DFT results

Within MACE-MPA-0 (machine-learned potential), La8AsP3Sb4 (space group I4/mmm) is found to have a formation energy per atom of -1.35 eV per atom.
Within HSE06 hybrid DFT, palmierite-type strontium orthovanadate ((0001) in-plane biaxial strain of -1.5%) is found to have a computed energy gap of 5.38 eV. In the lab, unstrained Sr3V2O8 (R-3m) shows a band gap of 3.75 eV (powder, UV-vis diffuse reflectance).
Within SevenNet-l3i5 (machine-learned potential), AuBiOSe (space group P4/nmm) is found to have a formation energy per atom of -0.47 eV per atom.
Within r2SCAN meta-GGA, La2Pt4GaAl3 (space group P-4m2) (remark: without LO-TO splitting) is found to have a highest Γ-point phonon frequency of 325 cm-1.